crystal; space group; case; method; remark; result; experiment
Ru2Te2SeS; P21; -; optB86b-vdW; -; atomic volume 19.3 Å^3/atom; -
ZnGa2GeN4; I-42m; -; DFT-r2SCAN; -; ΔEf -0.47 eV atom⁻¹; -
TlBiS4; Ibca; temperature: 300; derived from AMSET without the carriers' screening of phonons (r2SCAN's bands fitted to HSE06's, with spin-orbit coupling), and from the phonons' Boltzmann equation (r2SCAN+rVV10); -; dimensionless figure of merit at 900 K, optimised over electron concentration, with the phonon thermal conductivity scaled from 300 K 1.18; -
HfSbTe; P4/nmm; -; r2SCAN, with independent particles; -; "365 nm k value of the film 2.80; refractive index n of the film at 365 nm 3.68"; -
KBaBiCdO6; F-43m; -; r2SCAN+rVV10; -; "maximum atomic magnetic moment μ_max 0.30 μ_B; saturation magnetization 0.15 T; Fermi-level spin polarization magnitude 75 %; energy advantage of parallel spin alignment over the best alternative arrangement 9 meV per magnetic atom"; -
silicon ditelluride; P21/c; temperature: 900, bands: hse06, carriers: electrons, doping: 19; strained cells' levels (r2SCAN, without spin-orbit coupling); -; deformation potential constant E1 for electrons 1.2 eV; -
perovskite GdTiO3; -; -; r2SCAN+U; -; "modulus of rigidity 76 GPa; Young modulus 200 GPa"; -
Ag3AuSb4Te4; Pc; -; r2SCAN+rVV10; -; bulk modulus 33 GPa; -
CdMnO2; R-3m; element: O; r2SCAN+U, harmonic; -; "oxygen phonon band centre calculated with r2SCAN+U 329 1/cm; O mean force constant ⟨F⟩ from r2SCAN+U 109 N/m"; -
LiLa2O2(AsO4); P-1; -; DFT-r2SCAN; -; "density ρ 5.42 g/cm^3; E_hull (compound itself excluded from the hull) 0 meV per atom; cohesive energy (E_coh) 5.79 eV atom⁻¹"; -
ordered Mg0.2Cd0.8Se; I-4; -; r2SCAN+rVV10; -; atomic volume 27.9 Å^3/atom; -
nickel tantalate; P321; -; r2SCAN+U; the magnetic order is undecided; "maximum atomic magnetic moment μ_max 1.69 μ_B; saturation magnetization 0.08 T; energy advantage of parallel spin alignment over the best alternative arrangement -1 meV per magnetic atom"; NiTa2O6 (tri-rutile, P42/mnm): ordered moment = 1.93 μB (for Ni, 2 K, neutron powder diffraction)
TiCuAu3; Cm; -; DFT-r2SCAN; the magnetic order is undecided; magnetic moment per atom 0.00 μB per atom; -
Fe2CoNi; Fm-3m; compare: mixture; RPBE; -; "V_RPBE 11.93 Å^3/atom; energy of formation E_f at the RPBE level -0.003 eV atom⁻¹; maximum local magnetic moment (RPBE) 2.87 μ_B"; -
Li2Ca6Sc4O11; R-3m; -; DFT-PBEsol; -; "modulus of rigidity 44 GPa; Young modulus 115 GPa"; -
PdGaO2; P63/mmc; (11-20) facet; DFT-r2SCAN; -; γ_surf 1.38 J/m^2; -
ordered Ta0.5Nb0.5C; P63/mmc; (20-21) facet; DFT-r2SCAN; -; γ_surf 2.62 J/m^2; -
Ti3Be2Ge2; Immm; -; DFT-r2SCAN; -; "density ρ 5.25 g/cm^3; E_hull (compound itself excluded from the hull) 40 meV per atom; cohesive energy (E_coh) 4.73 eV atom⁻¹; DOS(EF) 0.51 per eV per atom"; -
Na2Pb3Cl8; C2/m; -; r2SCAN+rVV10; -; atomic volume 29.3 Å^3/atom; -
fluorite thorium dioxide; -; -; r2SCAN+U; -; magnetic moment per atom 0.00 μB per atom; -
zircon-type lutetium orthovanadate; I41/amd; temperature: 300; DFT-HSE06; -; "lattice thermal conductivity along the most conductive direction at room temperature from the Boltzmann transport equation with HSE06 7.22 W/(m K); mean lattice contribution to the thermal conductivity at room temperature with all elements monoisotopic (Boltzmann equation, HSE06) 6.40 W/(m K); 4ph share of the total scattering rate of heat-carrying phonons at room temperature (HSE06 phonon BTE) 6.3 %; phonon mean free path at 50% cumulative lattice thermal conductivity at room temperature (BTE, HSE06) 25.4 nm; HSE06 lattice thermal conductivity in the a direction at room temperature from the phonon BTE 5.97 W/(m K); phononic thermal conductivity κph parallel to the crystallographic b axis at room temperature from the BTE at the HSE06 level 5.97 W/(m K)"; thermal conductivity = 9.77 W/(m K) (zircon type, along c)
Ni3Si2; P21/m; (001) facet, spin-restricted; DFT-r2SCAN; -; electron work function 4.92 eV; -
Rb2NaSbSeS3; Cm; -; r2SCAN+rVV10; -; "modulus of rigidity 9 GPa; Young modulus 24 GPa"; -
TiPtSi; F-43m; temperature: 300, bands: hse06, carriers: holes, doping: 19; strained cells' levels (r2SCAN, without spin-orbit coupling); -; hole deformation potential 1.5 eV; -